Simulation summary

Experiment gives BaSe3 (P-421m) at ambient pressure a thermal conductivity of 1.07 W/(m K) (polycrystal, 295 K, total thermal conductivity of a semiconductor). When barium triselenide (P-42_1m, No. 113) (at 0.5 GPa) is calculated with r²SCAN, the lowest optical phonon at the zone centre (negative if imaginary) is 59.98 cm⁻¹, the mean lattice thermal conductivity at 300 K is 1.160 W/(m K), the lattice thermal conductivity across the c axis at 300 K is 1.183 W/(m K), the lattice thermal conductivity along the c axis at 300 K is 1.115 W/(m K) and the mean lattice thermal conductivity at 300 K with a single isotope of each element is 1.167 W/(m K).